Computed values

Q: What does SevenNet-0 (machine-learned potential) give for Fe₂Co₃Au₃ (space group P4̄m2) (remark: without LO-TO splitting)?
A: The top optical phonon is 204 cm⁻¹.

Task: estimate the MACE-MPA-0 (machine-learned potential) result for TiAlN₂ (space group P4/mmm) (remark: without LO-TO splitting).
Answer: top optical phonon 497 cm⁻¹

Task: estimate the PBEsol result for Bi₃Sb (space group Pm) (remark: without LO-TO splitting).
Answer: top optical phonon 119 cm⁻¹

Q: What does MACE-MPA-0 (machine-learned potential) give for YbScSi2 (space group Amm2) (remark: without LO-TO splitting)?
A: The top optical phonon is 369 cm⁻¹.

Q: What does MACE-MPA-0 (machine-learned potential) give for Al2TaNbO8 (space group Pnc2) (remark: without LO-TO splitting)?
A: The top optical phonon is 798 cm⁻¹.

Task: estimate the PBEsol result for Sr₃HfTi₂O₉ (space group P3̄m1) (biaxial ε∥ = +3%, (0001) plane) (remark: without LO-TO splitting).
Answer: top optical phonon 802 cm⁻¹

Q: What does PET-MAD-S 1.6 (machine-learned potential) give for a sheet of SiSSe (on the lattice of GeSSe) (remark: without LO-TO splitting)?
A: The top optical phonon is 506 cm⁻¹.

Q: What does LDA give for HfW (space group Pm3̄m) (remark: without LO-TO splitting)?
A: The top optical phonon is 161 cm⁻¹.

Task: estimate the LDA result for orthorhombic SiS₂ (remark: doubtful: it relaxed to a cell whose proportions differ from the given one's by over 8%; without LO-TO splitting).
Answer: top optical phonon 619 cm⁻¹
When SiS2 (Ibam) is measured, the highest zone-centre phonon is 630 cm⁻¹ (bulk chain structure of edge-sharing tetrahedra, Raman).

Task: estimate the optB88-vdW result for GeSnO3 (space group Amm2) (remark: without LO-TO splitting).
Answer: top optical phonon 671 cm⁻¹

Q: What does PBE+D3(BJ) give for wurtzite GaAs (space group P6₃mc) (remark: without LO-TO splitting)?
A: The top optical phonon is 269 cm⁻¹.
Experiment gives GaAs (P63mc) a highest zone-centre phonon of 267 cm⁻¹ (nanostructure, Raman scattering at room temperature).

Q: What does SevenNet-l3i5 (machine-learned potential) give for CoPtPdZn (space group Pmm2) (remark: without LO-TO splitting)?
A: The top optical phonon is 183 cm⁻¹.

Q: What does PET-MAD-S 1.6 (machine-learned potential) give for WSi₃C₄ (space group P3m1) (remark: without LO-TO splitting)?
A: The top optical phonon is 854 cm⁻¹.

Q: What does MACE-MPA-0 (machine-learned potential) give for SrPbZr₂O₆ (space group I4̄2m) (biaxial ε∥ = +3%, (001) plane) (remark: without LO-TO splitting)?
A: The top optical phonon is 753 cm⁻¹.

Q: What does GFN1-xTB (tight binding) give for In₂Al₃P₄As (space group R3m) (remark: without LO-TO splitting)?
A: The top optical phonon is 424 cm⁻¹.

Q: What does Stillinger-Weber (force field) give for zincblende CdSe (space group F4̄3m) (6 GPa) (remark: without LO-TO splitting)?
A: The top optical phonon is 283 cm⁻¹.
In the lab, CdSe (zincblende, F-43m) at ambient pressure shows a zone-centre TO phonon of 169 cm⁻¹ (300 K).

Task: estimate the LDA result for an ultrathin sheet of TiSSe (in the HfSSe lattice) (remark: without LO-TO splitting).
Answer: top optical phonon 311 cm⁻¹

Task: estimate the SevenNet-l3i5 (machine-learned potential) result for InAlPSb (space group R3m) (biaxial ε∥ = -1%, (0001) plane) (remark: without LO-TO splitting).
Answer: top optical phonon 420 cm⁻¹

Q: What does Stillinger-Weber (force field) give for Zn₂SeTe (space group Pmn2₁) (remark: without LO-TO splitting)?
A: The top optical phonon is 320 cm⁻¹.

Task: estimate the EAM (force field) result for AlAg₃ (space group Pm3̄m) (remark: without LO-TO splitting).
Answer: top optical phonon 232 cm⁻¹

Q: What does MACE-MPA-0 (machine-learned potential) give for a sheet of GeSc2Te4 (remark: without LO-TO splitting)?
A: The top optical phonon is 225 cm⁻¹.

Task: estimate the r²SCAN result for lonsdaleite Ge ([112̄0], [0001] shear strain component = +3.6%) (remark: without LO-TO splitting).
Answer: top optical phonon 299 cm⁻¹
When unstrained Ge (4-layer polytype, P63/mmc) is measured, the highest zone-centre phonon is 299 cm⁻¹ (powder, Raman).

Q: What does MACE-MPA-0 (machine-learned potential) give for In₅AlP₆ (space group Cm) (remark: without LO-TO splitting)?
A: The top optical phonon is 388 cm⁻¹.

Task: estimate the PET-OMat-S (machine-learned potential) result for LuAgS₂ (space group I4₁/amd) (biaxial ε∥ = +0.8%, (100) plane) (remark: without LO-TO splitting).
Answer: top optical phonon 300 cm⁻¹